Crystal, Symmetry, System, Theory, Average volume per atom [Å3/atom], experiment
Na3AlF6, I4/mmm, -, DFT (r2SCAN), 14, Na3AlF6 (P21/c): volume 11.72 Å³/atom (diffraction)
LaAuCu2, R3m, -, DFT-PBEsol, 20, -
AgSb, Cmcm, -, DFT-PBEsol, 22, -
C4H12Cl2CoN20, P4nc, at 4 GPa, PET-OMat-S (machine-learned potential), 9, "C4H12Cl2CoN20 (P4nc) at ambient pressure: volume 10.23 Å³/atom (153 K, diffraction)"